Compound; Symmetry; System; experimental value; Theory; Remark; Result
InAl2P3; I-4m2; -; -; LDA; -; computed bandgap 1.41 eV
Fe; No. 225; -; Fe (Im-3m): volume = 11.78 Å³/atom (298 K, diffraction); MACE-MPA-0 (machine-learned potential); -; volume per atom 10.3 Å^3/atom
Mo3TaN4; No. 187; -; -; MACE-MPA-0 (machine-learned potential); -; bulk elastic modulus 392 GPa
alpha-Ti; -; at 15 GPa; -; MEAM (force field); without LO-TO splitting; highest Γ-point phonon frequency 311 cm^-1
VZr2N3; I4/mmm; -; -; PBEsol; not the ground state; "electronic density of states near the Fermi level (within about 0.2 eV) 0.548 states/eV per atom; near-E_F spin polarization 34.81 %; largest on-site spin moment 1.075 μB; Hill-averaged shear modulus G_H 144.4 GPa; polycrystalline Young's modulus (Hill) 363.4 GPa; elastic constant C11 451.7 GPa"
SnPdAuIn; No. 156; -; -; SevenNet-l3i5 (machine-learned potential); -; "elastic constant C44 21.14 GPa; ν (Hill average) 0.410"
hexagonal NbB2; -; -; resistivity = 32 μΩ cm (hexagonal); r2SCAN; -; intrinsic resistivity at 300 K 9.8 micro-ohm cm
T2-MgAl2C2; P-3m1; -3% uniaxial strain along [11-20], other dimensions held; -; PBEsol; -; "mean NN distance 2.069 angstrom; shortest bond length from Al to its first coordination sphere 1.975 angstrom; maximum first-shell bond length around aluminum 2.211 angstrom"
ordered CdSe0.25Te0.75; No. 115; on the lattice of Hg4SeTe3; -; PBEsol; -; "mean NN distance 2.767 angstrom; Cd-site bond length averaged over the 4 nearest neighbours 2.784 angstrom"
Ni2Si; No. 139; on the lattice of Pt2Si; -; PBEsol; -; "electronic density of states near the Fermi level (within about 0.2 eV) 0.661 states/eV per atom; mean Fermi speed 4.712 10⁵ m/s; largest on-site spin moment 0.000 μB"
fcc Ir; Fm-3m; +1.5% biaxial strain in the (001) plane; -; PBEsol; -; "bulk resistivity × MFP, basal plane 3.635 10⁻¹⁶ Ω m²; product of resistivity and electron mean free path along the c direction 3.865 10⁻¹⁶ Ω m²; strain energy 12.73 meV per atom; mean in-plane stress σ_∥ (positive = tensile) 9.510 GPa"
AlCuTi2; No. 123; -; -; EAM (force field); -; bulk elastic modulus 87 GPa
LaNaO2; No. 166; -; -; WC; -; volume per atom 16.0 Å^3/atom
BN; No. 216; at 2 GPa; -; LDA; -; m_e* 0.38 m₀
Al4P3N; No. 215; -; -; PET-OMAD-S (machine-learned potential); -; bulk elastic modulus 101 GPa
PbGe; F-43m; -; -; PET-OMAD-S (machine-learned potential); without LO-TO splitting; highest Γ-point phonon frequency 180 cm^-1